Computed values

| compound | symmetry | method | remark | result | expt. |
|---|---|---|---|---|---|
| CaSi2Ge2 | P-3m1 | MACE-MPA-0 (machine-learned potential) | without LO-TO splitting | highest-frequency Γ mode without LO–TO splitting 258 cm^-1 | - |
| 2H-GaAgO2 | No. 194 | GW (G0W0@PBE) | - | computed direct gap E_g,dir 3.163 eV | GaAgO2 (Pna21): band gap = 2.2 eV (powder) |